| Crystal | Space group | Case | measured | Theory | Remark | Result |
|---|---|---|---|---|---|---|
| MnCoP | P6̄2m | - | - | DFT-PBE | - | DOS within ~0.4 eV of E_F 0.640 states/eV per atom; spin polarization near the Fermi level -34.63 %; highest spin moment of any atom 2.771 μ_B |
| LiMnAs | P4/nmm | - | ordered moment 3.72 μB (for Mn, at 1.6 K, by neutron diffraction, on a powder) | DFT-r2SCAN | - | DOS within ~0.4 eV of E_F 0.031 states/eV per atom; highest spin moment of any atom 3.909 μ_B |
| GeSi9C4 | Cm | - | - | DFT-PBEsol | - | DOS within ~0.4 eV of E_F 0.155 states/eV per atom |
| A15 Nb₃Ga | Pm3̄n | neutral antisite Ga on the Nb sublattice, 32-atom simulation cell | - | DFT-PBE | - | DOS within ~0.4 eV of E_F 1.052 states/eV per atom |
| TaSiC₂ | P3m1 | - | - | DFT-r2SCAN | - | DOS within ~0.4 eV of E_F 0.389 states/eV per atom |
| Hf₂GaAl | Cmmm | - | - | DFT-PBE | - | DOS within ~0.4 eV of E_F 0.692 states/eV per atom |
| Au₃CuIn₂ | P4mm | - | - | DFT-PBEsol | - | DOS within ~0.4 eV of E_F 0.304 states/eV per atom |
| CsCl-type LiHg | - | - | - | WC | - | DOS within ~0.4 eV of E_F 0.317 states/eV per atom |
| Hf₄ZrN₅ | R3̄m | neutral N monovacancy (site 2 of 3), 40-atom simulation cell | - | DFT-r2SCAN | - | DOS within ~0.4 eV of E_F 0.284 states/eV per atom |
| Pd₃In₂PCl | R3m | N substituting for P, 1 out of 4 | - | DFT-PBEsol | - | DOS within ~0.4 eV of E_F 0.404 states/eV per atom |
| SrO₁₀ | P4/mcc | - | - | PBE+D3(BJ) | - | DOS within ~0.4 eV of E_F 0.568 states/eV per atom |
| NbMoS3Se | P3m1 | Te substituting for S (site 2 of 3), 1 in 12 | - | PBE+D3(BJ) | doubtful | DOS within ~0.4 eV of E_F 0.415 states/eV per atom |